Computed values

PET-OMat-S+D3(BJ) (machine-learned potential) gives monoclinic ScInAlN3 [C2/m, No. 12] a bulk modulus of 208 GPa. PET-OMat-S (machine-learned potential) predicts that Ta2VN3 [P-6m2] has a bulk modulus of 315 GPa. PBE predicts that rock salt aluminum antimonide has a bulk modulus of 62 GPa. Experimentally, AlSb (4-coordinated, F-43m) has a bulk modulus of 57.3 GPa. PBEsol predicts that ThRu2Ge2 [I4/mmm] has a bulk modulus of 169 GPa. rSCAN gives half-Heusler titanium nickel tin a bulk modulus of 138 GPa. Experiment gives it a bulk modulus of 124.9 GPa. PET-OMAD-S (machine-learned potential) predicts that rhombohedral ordered Hf0.5Ti0.5N [R3m, No. 160] has a bulk modulus of 195 GPa. PBEsol predicts that perovskite cesium cadmium fluoride has a bulk modulus of 64 GPa. Experiment gives it a bulk modulus of 63.31 GPa (perovskite (cubic), 298 K, adiabatic, ultrasonic pulse). PET-OMAD-S (machine-learned potential) gives Sn4S2SeTe [Cmmm] a bulk modulus of 51 GPa. PBE gives wurtzite AlAs [P63mc] a bulk modulus of 67 GPa. Experimentally, AlAs (zincblende, F-43m) has a bulk modulus of 77 GPa. PET-OMat-S (machine-learned potential) gives tetragonal TiTaNb2N4 [P4/mmm, No. 123] a bulk modulus of 292 GPa. PET-OMAD-S+D3(BJ) (machine-learned potential) predicts that TlGaSeTe [R3m] has a bulk modulus of 37 GPa. MACE-MPA-0 (machine-learned potential) predicts that hexagonal Ti3Ni3GeSi2 [P-62m, No. 189] has a bulk modulus of 149 GPa.